First-principles data

In experiments on TiFeO3 (R-3), the volume is 10.53 Å³/atom (diffraction). TM predicts that TiFeO$_{3}$ [#38] has a volume per atom of 11.7 Å³/atom.